DFT results

Li6YLuSb4 in C2/m by DFT (PBEsol) -> calculated energy gap 0.00 eV
NaIrSSe in R3m by LMBJ -> calculated energy gap 1.65 eV
ordered Sr₀.₅Ca₀.₅IrFeSn₂ in C222 by MS-B86bl (remark: not the ground state) -> calculated energy gap 0.00 eV
ClF in P21/c, at 6 GPa by rVV10 -> calculated energy gap 1.43 eV
Cs₂SnHgCl₆ in R3̄ by HSEsol -> calculated energy gap 1.25 eV
Zr₅ScRu₂Pt₄ in I4mm by rev-vdW-DF2 -> calculated energy gap 0.00 eV
AgCuSc2Se4 in I-42m, +1.5% uniaxial strain along [001], other dimensions held by mBJ -> calculated energy gap 1.54 eV
Ga2AlBP4 in R3m, on the lattice of Ga2AlBAs4 by HSE06 hybrid DFT -> calculated energy gap 1.35 eV
MgLu₃O in Pm3̄m by HISS -> calculated energy gap 0.00 eV
Cs2KLuCl6 in Fm-3m by RS-DDH -> calculated energy gap 8.36 eV
ordered SrAs₀.₂₅P₂.₇₅ in P1, fixed Ba₄AsP₁₁ cell by HSE06 hybrid DFT -> calculated energy gap 1.99 eV
SrPdAuGe₂ in F222 by r2SCAN meta-GGA -> calculated energy gap 0.00 eV
TaAu₄ in C2/m, fixed VAu₄ cell by r2SCAN meta-GGA -> calculated energy gap 0.00 eV
Cu2InMnSe4 in I-42m by HSE12 -> calculated energy gap 0.00 eV
monoclinic Ba₂BiTaO₆ by DD-RSH-CAM -> calculated energy gap 4.25 eV; vs measured: Ba2BiTaO6 (R-3): band gap 3.2 eV (film, 40 nm, optical absorption)
pyrochlore Lu₂V₂O₇, under 6 GPa by r2SCAN meta-GGA -> calculated energy gap 0.00 eV